Calculated properties

Q: What does rev-vdW-DF2 give for InSiSe3 (space group R-3)?
A: The cell volume per atom is 25.1 Å³ per atom.

Task: estimate the r²SCAN+rVV10 result for KOs2O6 (space group I4122).
Answer: cell volume per atom 14.1 Å³ per atom
Experiment gives KOs2O6 (Fd-3m) a volume of 14.25 Å³/atom (diffraction).